DFT results

| formula | space group | theory | volume [Å³ per atom] | experiment |
|---|---|---|---|---|
| monoclinic K3SiTe3 | C2/m | r²SCAN+rVV10 | 36.6 | volume 37.13 Å³/atom (diffraction) |
| monoclinic Ni8As2P | C2/m | r²SCAN | 11.4 | - |